PBEsol run on Y₂Pd₅Cu₅ (space group Pmmm, #47), Cd-on-Pd substitution (CdPd) (next to 4 Cu, 5 Pd and 3 Y), sublattice concentration 1/10 finished: substitutional energy = 0.77 eV
PBEsol run on Pd6MgIn (space group Cmmm) finished: compression modulus = 162 GPa
rev-vdW-DF2 run on ZnGa₂Se₂S₂ (space group Pm, #6) finished: mean nearest-neighbour (NN) distance of selenium for a coordination number of 3 = 2.492 Å, mean nearest-neighbour (NN) distance of sulfur for a coordination number of 3 = 2.398 Å
HSE06 run on TiSiC₂ (space group P6₃mc, #186), Zr-on-Ti substitution (ZrTi), sublattice concentration 1/8 finished: computed maximum gap around the Fermi energy = 1.857 eV, computed gap between the highest occupied and lowest unoccupied levels = 1.857 eV
PBEsol run on Co2Pt2Ni3 (space group R-3m), (11-20) surface, 5.2 Å film finished: electron work function = 4.84 eV
HSE12 run on BaCu₂GaS₄ (space group I4̄2m, #121), (100)-oriented surface, 15.8 Å thick layer (remark: doubtful: the cell's symmetry or starting geometry may have kept it from a lower structure) finished: electron work function = 5.85 eV
TM run on lithium antimonide (Li₃Sb) (space group Immm, #71) finished: V/N = 16.8 Å3/atom [experimental value: Li3Sb (Fm-3m): volume 17.64 Å³/atom (diffraction)]
rev-vdW-DF2 run on Sc₂HfRu₃ (space group P4/mmm, #123), (101)-oriented surface, 6.0 Å thick layer (remark: doubtful: it includes the strain energy of another functional's geometry) finished: surface energy σ = 2.57 J/m^2